DFT results

Compound & Space group & Theory & Volume [Å³/atom] & lab value \\
\hline
PdSb$_{2}$Zr & P4/nmm, No. 129 & r²SCAN & 21 & - \\
CuTeCl6 & C2 & r2SCAN+rVV10 & 27 & - \\
FeV$_{4}$W$_{3}$ & P4/mmm, No. 123 & r²SCAN & 14 & - \\
Au$_{11}$LaPt & C2/m, No. 12 & r²SCAN & 19 & - \\
Ba2Pt4AgGa3 & P-4m2 & r²SCAN & 21 & - \\
La3Co2Sn7 & Cmmm & r²SCAN & 25 & volume = 24.28 Å³/atom (diffraction) \\
Au$_{2}$LaSc & P4/mmm, No. 123 & r²SCAN & 23 & - \\
In$_{4}$La$_{5}$Sc$_{4}$ & I4/m, No. 87 & r²SCAN & 31 & - \\
Mg8Pt2Cu & C2/m & r²SCAN & 18 & - \\
BrMnO$_{4}$Tc & C2/m, No. 12 & r2SCAN+U & 20 & - \\
CaGaPt$_{2}$Zn & I$\bar{4}$m2, No. 119 & r²SCAN & 19 & - \\
Cl$_{2}$NpS$_{2}$Tl$_{2}$ & C2/m, No. 12 & r2SCAN+rVV10 & 30 & - \\
KAlF4 & P4/mmm & r²SCAN & 13 & KAlF4 (P4/mbm): volume = 13.05 Å³/atom (diffraction) \\
Au$_{3}$CuZn$_{4}$ & R$\bar{3}$m, No. 166 & r²SCAN & 15 & - \\
Ag$_{4}$AuZn$_{4}$ & I4/mmm, No. 139 & r²SCAN & 16 & - \\
Rh$_{2}$TiV & Amm2, No. 38 & r²SCAN & 14 & - \\
AsBaLi$_{2}$PSr & P3m1, No. 156 & r²SCAN & 25 & - \\
Al$_{3}$N$_{4}$Ti & Pm$\bar{3}$m, No. 221 & r²SCAN & 9 & - \\
AlGa$_{5}$Ir$_{6}$ & Immm, No. 71 & r²SCAN & 14 & - \\
C$_{14}$H$_{16}$N$_{6}$O$_{4}$ & P2$_{1}$, No. 4 & r2SCAN+rVV10 & 9 & - \\
In$_{2}$S$_{3}$Sn$_{2}$ & C2/c, No. 15 & r2SCAN+rVV10 & 25 & - \\
BaSe3 & Cmcm & r2SCAN+rVV10 & 33 & BaSe3 (P-421m): volume = 28.15 Å³/atom (diffraction) \\
lithium tetrahydridoborate & Pnma, No. 62 & r²SCAN & 9 & - \\
Ti2Nb6Pt & C2/m & r²SCAN & 17 & - \\